Computed values

According to DFT-PBE, Co1 Fe1 Ni2 Si8 in Cm has a mean distance d_avg of the 8 nearest atoms from the Fe site of 2.313 Å.
At the DFT-PBE level, matlockite-type BaFCl shows a lowest zone-centre optic mode frequency (negative when imaginary) of 75.94 1/cm, a mean high-frequency relative permittivity of 2.923, a mean long-wavelength refractive index of 1.710 and a refractive index difference n_e − n_o of -0.012. Measurements on it find a refractive index of 1.64 (tetragonal, at 589 nm).
According to PW91, In1 N1 in P-6m2 has a cell volume per atom of 13.6 A^3/atom. In the lab, In1 N1 (P63mc) shows a volume of 15.39 Å³/atom (diffraction).
At the DFT-PBEsol level, Br3 Cs3 F3 Lu1 in R3m (at 1 gigapascals) shows a D_calc of 4.852 g/cm³ and a mean NN distance of 2.585 Å.
According to Stillinger-Weber (force field), Hg1 S2 Zn1 in P3m1 (in the HgZnSe2 lattice) has a lowest zone-centre optic mode frequency (negative when imaginary) of 77.92 1/cm.
At the DFT-PBEsol level, Ca1 O6 Pb1 Sr1 Ti1 in I-4 (ε_biax = -2.25% in the (001) plane, all other strains zero) shows a strain energy of 13.81 meV per atom and an average in-plane stress (tensile positive) of -8.152 GPa.
At the DFT-PBEsol level, In3AlO6 in R3 (+0.75% uniaxial strain along [1-100]) shows a cell volume per atom of 11.6 A^3/atom.
At the PBE0@PBE level, an atomically thin sheet of Mo1 Te2 (uniaxial strain of +4.8% parallel to the shortest primitive vector) shows an ionization potential (IP) of 5.42 eV.
At the WC level, C2 O3 Zr5 in R-3m shows an average DOS within approximately ±0.2 eV of the Fermi level of 0.408 states/eV per atom.
According to PBE+D3(BJ), Mo4 S5 Se3 in Cm has a minimum first-shell coordination distance d_min of S of 2.397 Å and a maximum first-shell S–neighbour separation r_max of 2.407 Å.
According to PET-OMat-S (machine-learned potential), Mg3 N4 Zn3 in P2/m has a Voigt–Reuss–Hill shear modulus of 42.05 GPa, a VRH Young's modulus of 110.9 GPa, a Poisson's ratio (Hill) of 0.318, a longitudinal sound velocity v_l (polycrystalline) of 6.030 km/s, an aggregate shear-wave velocity V_S of 3.112 km/s and an elastic-constant Debye temperature T_D of 447.8 K.
At the DFT-PBE level, an atomically thin sheet of Mo1 S2 (uniaxial strain of -1% parallel to the shortest primitive vector) shows a mean NN distance of 2.408 Å, a vertical height h between the lowest and highest atoms of 3.134 Å, a minimum first-shell coordination distance d_min of S of 2.408 Å, a maximum first-shell S–neighbour separation r_max of 2.416 Å and an in-plane strain perpendicular to the loading direction of 0.243 %.
According to PET-MAD-S 1.6 (machine-learned potential), Cu2 F1 P1 in P-4m2 has a cell volume per atom of 13.9 A^3/atom.
According to GW (G₀W₀@PBE), cubic HgF2 (at 2.5 gigapascals) has a computed electronic band gap of 2.61 eV.
According to DFT-PBEsol, shandite-type Ni3In2S2 (+3% axial strain in the [0001] direction) has an average DOS within approximately ±0.2 eV of the Fermi level of 0.533 states/eV per atom.
According to rev-vdW-DF2, SnO in Cmc21 has a direction-averaged hole mass m_h (harmonic mean) of 0.883 m_0.
At the PET-OMAD-S (machine-learned potential) level, Al1 As2 In2 Sb1 in Cm shows a cell volume per atom of 28.2 A^3/atom.
According to PBE+U, Co1 F5 K1 Na1 in C2/m has a lattice constant a of 12.43 Å, a lattice constant b of 5.684 Å, a c lattice constant of 7.227 Å and an angle β between the conventional lattice vectors a and c of 115.3 °.
At the DFT-PBEsol level, Fe13 Si3 in Pm-3m shows a D_calc of 7.896 g/cm³, a mean NN distance of 2.399 Å, a lattice constant a of 5.544 Å and a mean distance d_avg of the 8 nearest atoms from the Si site of 2.399 Å.
At the DFT-r2SCAN level, half-Heusler MgNiBi shows a lowest zone-centre optic mode frequency (negative when imaginary) of 154.7 1/cm.
According to DFT-PBEsol, Cd1 Ge1 O3 in R-3c has a CBM effective mass of 0.18 m_0.
At the rev-vdW-DF2 level, S1 Se3 W2 in P-6m2 shows a cell volume per atom of 19.9 A^3/atom.
According to PBE+D3(BJ), Pd3Bi2AlI2 in I-4m2 has a cell volume per atom of 24.5 A^3/atom.
At the PET-OMat-S (machine-learned potential) level, N3 Nb2 Ti1 in I4/mmm shows a C44 of 60.35 GPa, a Poisson's ratio (Hill) of 0.327, a longitudinal sound velocity v_l (polycrystalline) of 7.714 km/s, an aggregate shear-wave velocity V_S of 3.910 km/s and an elastic-constant Debye temperature T_D of 593.4 K.
According to DFT-PBEsol, Mo3 N4 W1 in P63mc has an average DOS within approximately ±0.4 eV of the Fermi level of 0.403 states/eV per atom.
At the CHGNet 0.3.0 (machine-learned potential) level, Hg6 O7 Si2 in C2/m (+0.5% axial strain in the [010] direction) shows a cell volume per atom of 18.7 A^3/atom. When unstrained Hg6 O7 Si2 (C2/m) is measured, the volume is 16.74 Å³/atom (diffraction).
At the DFT-PBEsol level, In1 N2 Y1 in P4/mmm shows a bulk modulus K of 166 GPa.
According to MACE-MPA-0 (machine-learned potential), Al3 As5 Ga3 N1 in Pmm2 (biaxial ε_∥ = +1.6%, (001) plane) has a cell volume per atom of 21.6 A^3/atom.
At the DFT-PBE level, O8 Si3 Ti1 in C2 shows a cell volume per atom of 16.6 A^3/atom.
At the PET-OMat-S (machine-learned potential) level, O4 Si1 Sn1 in P2 shows a cell volume per atom of 14.8 A^3/atom.
According to Tersoff (force field), Ge1 Si5 in C2/m has a cell volume per atom of 20.4 A^3/atom.
At the DFT-PBE level, TiVSi4 in Amm2 (+3% uniaxial strain along [001]) shows a cell volume per atom of 14.0 A^3/atom.